When AlCl3 (C2/m) is measured, the volume is 22.09 Å³/atom (diffraction). Calculations on AlCl3 (C2/m) with MS2 yield a volume of 24.1 Å³/atom.
As measured, V3Sn (Pm-3n) has a formation enthalpy of -66.9 kJ/mol (cubic, 298 K). Calculations on A15 V3Sn (Pm-3n) with vdW-DF3-opt2 yield an energy of formation of -0.07 eV/atom.
Measurements on LaCuO2 (R-3m) find a volume of 18.10 Å³/atom (diffraction). With revPBE, we obtain for delafossite LaCuO2 (R-3m) a volume of 18.8 Å³/atom.
Measurements on SrTe (Fm-3m) find a smallest direct gap of 3.6 eV (optical spectroscopy). With r²SCAN, we obtain for rock-salt strontium telluride a computed least direct gap of 2.90 eV.
Experimentally, Ba2GaSe4 (P21/c) has a band gap of 1.63 eV (UV/vis/NIR diffuse reflectance). Calculations on barium gallium selenide (Ba2GaSe4) (P21/c) with revPBE yield a computed band gap of 1.23 eV.
Calculations on cubic perovskite BZO with BEEF-vdW yield a bulk modulus of 147 GPa.
When KLuW2O8 (C2/c) is measured, a = 10.576, b = 10.214, c = 7.487 Å (single crystal, single-crystal X-ray diffraction, on the paper's own axes). Calculations on monoclinic KLuW with MS2 yield a lattice constant a of 10.609 Å, a lattice constant b of 10.252 Å, a lattice constant c of 7.467 Å and a cell angle β of 130.79 degrees.
Experimentally, Be4Si2O7(OH)2 (Cmc21) has a bulk modulus of 70 GPa (bertrandite, single crystal, isothermal, static compression). With PBEsol, we obtain for Be4Si2O7(OH)2 (Cmc21) a bulk modulus of 66 GPa.
In experiments on NaBaP3O9 (P212121), the volume is 14.02 Å³/atom (diffraction). Calculations on NaBaP3O9 (P212121) with PBEsol yield a volume of 14.1 Å³/atom.
Calculations on HfB2O5 (P21/c) with LAK yield an elastic constant C33 of 462 GPa, an elastic constant C44 of 158 GPa and an elastic constant C66 of 130 GPa.
Experimentally, CuSe (P63/mmc) has a = 3.94, c = 17.25 Å (covellite type (B18)). With vdW-DF2, we obtain for klockmannite copper monoselenide (P63/mmc) a lattice constant a of 4.166 Å and a lattice constant c of 18.312 Å.
Calculations on 3R-copper(I) aluminate with r2SCAN0 yield a computed least direct gap of 4.96 eV.
When HgSe (F-43m) is measured, the zone-centre TO phonon is 121 cm⁻¹ (cubic). Calculations on zinc-blende mercuric selenide with RPBE yield a TO phonon at Γ of 98.2 cm⁻¹.
Experiment gives Fe2As (P4/nmm) a Debye temperature of 296 K (polycrystal, calorimetric, low-temperature specific heat). With LDA, we obtain for Fe2As (diiron arsenide) (P4/nmm) a longitudinal speed of sound of 5.53 km/s, a transverse speed of sound of 2.50 km/s and a Debye temperature of 363 K.
With BLYP, we obtain for CaPtO3 (Cmcm) an elastic constant C33 of 275 GPa, an elastic constant C44 of 54.4 GPa and an elastic constant C66 of 56.3 GPa.
Measurements on ReSi (P213) find a volume of 13.61 Å³/atom (diffraction). With LDA, we obtain for B20 rhenium monosilicide a volume of 13.3 Å³/atom.